Calculated properties

Sr3Sn2O7 (No. 63), (100) surface by the study of adsorption in HSE06 (starting from r²SCAN+rVV10's structures) → adsorption energy of CO by HSE06 -0.66 eV
RaErAuTe3 (No. 63) by r²SCAN+rVV10 → volume 32.2 Å³/atom
Ti3GeO8 (No. 10) by hybrid DFT (HSE06) → formation energy -2.80 eV/atom
tetragonal Cr5Si3, (211) surface by DFT (r2SCAN) → work function 4.58 eV
ordered Mg0.5Zn0.5O (No. 33) by r²SCAN+rVV10 → bulk modulus 139 GPa
SnGeO4 (I41md) by DFT (r2SCAN) → density 6.60 g/cm³, energy above competing phases 50 meV/atom, cohesive energy 4.88 eV/atom
CdSc2Se4 (No. 227) by DFT (r2SCAN) → bulk modulus 64 GPa
NiIn24Si11S36 (No. 1) by r²SCAN+rVV10 (remark: the magnetic order is undecided) → largest atomic moment 1.28 μB, magnetisation 0.01 T, lead of parallel spins over the best other order -1 meV per magnetic atom
CuNi8Rh15O32 (No. 8) by r²SCAN+U → formation energy -1.00 eV/atom
Ba3SrSb2O9 (No. 176) by an estimate of Ce³⁺'s light (r²SCAN+U ΔSCF and a learned potential's force constants) → estimated Stokes shift of Ce³⁺ 0.36 eV, estimated width of each of Ce³⁺'s two emission bands at 300 K 266 meV
TmYPd (Pnma), (210) surface by DFT (r2SCAN) → work function 3.38 eV
CuBeGaSe3 (No. 8) by DFT (r2SCAN) → net magnetic moment 0.00 μB/atom
SrCu4Ga2 (I4/mcm) by DFT (r2SCAN) → volume 16.2 Å³/atom
BaIr2In9 (No. 191) by r²SCAN+rVV10 → density 8.80 g/cm³, energy above competing phases -6 meV/atom, cohesive energy 3.82 eV/atom, states at Fermi level 0.16 per eV per atom
Ca48Ge7BO64 (Fm-3m) by DFT (r2SCAN) (remark: the magnetic order is undecided) → largest atomic moment 0.13 μB, magnetisation 0.01 T, size of the spin polarisation at Fermi level 100 %
Ca4Hf4O11 (No. 6) by hybrid DFT (HSE06) → theoretical least direct gap 1.52 eV